1T-HfSe₂ (space group P3̄m1)
functional: optB88-vdW
remark: without LO-TO splitting
highest zone-center phonon frequency: 219 cm⁻¹

epsilon-SnAg₃ (space group Pmmn)
functional: r2SCAN+rVV10
density of states within about 0.2 eV of the Fermi level: 0.278 states/eV per atom

rhombohedral BiPd₂InSb₂ (space group R3m)
functional: PET-OMat-S (machine-learned potential)
formation energy: -0.3 eV per atom

tetragonal WTiO₅ (space group I4mm)
functional: rVV10
computed band gap: 0.8 eV

tetragonal Zr₂NSe (space group P4/mmm)
functional: optB88-vdW
volume: 17 Å³ per atom

tetragonal CoFeB₂ (space group I4̄m2)
functional: DFT-r2SCAN
remark: doubtful: it includes the strain energy of another functional's geometry
formation energy: -0.3 eV per atom

orthorhombic NiCoIrW (space group Pmmm)
functional: DFT-PBEsol
computed band gap: 0.0 eV

orthorhombic Hg₃Cd₃Mg₂S₈ (space group P222)
functional: vdW-DF-cx
mean electron effective mass: 0.12 electron masses

rhombohedral ordered CdS₀.₂Te₀.₈ (space group R3m)
functional: SevenNet-l3i5 (machine-learned potential)
formation energy: -0.5 eV per atom

cubic Li₄NaK₃S₄ (space group P4̄3m)
functional: DFT-PBE
volume: 25 Å³ per atom

monoclinic Al₄Ni (space group C2/m), P = 15 GPa
functional: revPBE
density of states within about 0.2 eV of the Fermi level: 0.342 states/eV per atom

hexagonal NiPd (space group P6̄m2), ε_biax = +0.75% in the (101̄0) plane
functional: MEAM (force field)
energy relative to the unstrained cell: 1.306 meV/atom
mean in-plane stress, positive in tension: 2.084 GPa

tetragonal CoGe₂ (space group I4/mmm)
functional: DFT-r2SCAN
remark: doubtful: it includes the strain energy of another functional's geometry
formation energy: 0.4 eV per atom

Rb4HCl3 (space group Imma)
functional: DFT-PBEsol
mean electron effective mass: 0.78 electron masses

HfSn3O8 (space group Cmmm), on the lattice of HfTi3O8
functional: DFT-PBEsol
mean distance to the nearest neighbour: 1.979 Å
mean distance from the Sn site to its 6 nearest neighbours: 1.987 Å

orthorhombic Pt₂VSi₃ (space group Pmc2₁)
functional: DFT-PBEsol
remark: doubtful: it includes the strain energy of another functional's geometry
formation energy: -0.7 eV per atom

rhombohedral ordered AlSe₀.₅S₀.₅ (space group R3m)
functional: optB88-vdW
lowest optical phonon at the zone centre (negative if imaginary): 73.38 cm⁻¹

zinc-blende AgI, initial structure: zinc blende
functional: PBE+D3(BJ)+SOC
computed smallest direct gap: 1.068 eV
experiment: band gap = 2.8 eV (zincblende)

Se3Cl2 (space group P21/c), -1.2% uniaxial strain along [100]
functional: PET-MAD-S 1.6+D3(BJ) (machine-learned potential)
volume: 26 Å³ per atom

tetragonal HfSr₂O₄ (space group I4/mmm), at the lattice parameters of Sr₂TiO₄
functional: DFT-r2SCAN
remark: without LO-TO splitting
highest zone-center phonon frequency: 814 cm⁻¹

Pb2HfTiO6 (space group P4/mmm)
functional: DFT (LDA)
formation energy: -2.8 eV per atom

orthorhombic Pb₂MgS₂Se (space group Imm2), ε_biax = +1% in the (100) plane
functional: optB86b-vdW
remark: doubtful
hole mass (harmonic mean over directions): 0.350 m_e

trigonal ordered Si₀.₀₆₂₅Ge₀.₉₃₇₅ (space group P3m1), ε_biax = +2% in the (0001) plane
functional: Tersoff (force field)
volume: 23 Å³ per atom

MnGe (space group P213), -0.75% biaxial strain in the (001) plane
functional: DFT-PBEsol
remark: doubtful
density of states within about 0.2 eV of the Fermi level: 0.714 states/eV per atom

CuGaS2 (space group P3m1)
functional: PBE+D3
computed band gap: 0.0 eV
experiment: CuGaS2 (chalcopyrite, I-42d): band gap = 2.4 eV

GeSi6C6Sn (space group R3m), -2% uniaxial strain along [11-20]
functional: GFN1-xTB (tight binding)
density of states within about 0.4 eV of the Fermi level: 0.097 states/eV per atom

rhombohedral ordered Ge₁.₅Si₁.₅N₄ (space group R3), +4.5% shear deformation between [0001] and [112̄0]
functional: AM05
mean electron effective mass: 0.40 electron masses

orthorhombic MgCaAsI (space group Pmm2)
functional: DFT-r2SCAN
formation energy: -1.1 eV per atom

tetragonal NaSb (space group P4/mmm)
functional: DFT (LDA)
mean Fermi velocity: 10.95 10⁵ m/s

monoclinic ZnSn₂O₃ (space group C2/m)
functional: DFT-r2SCAN
lattice constant a: 9.505 Å
lattice constant b: 5.385 Å
lattice constant c: 8.215 Å
density: 5.982 g/cm³
mean distance to the nearest neighbour: 2.107 Å
β of the conventional cell: 112.1 °

orthorhombic PbSi₂C₃ (space group Imm2), ε_[010] = +1.6%, uniaxial
functional: mBJ
hole mass (harmonic mean over directions): 0.862 m_e

rock-salt VC
functional: GFN1-xTB (tight binding)
remark: without LO-TO splitting
highest zone-center phonon frequency: 432 cm⁻¹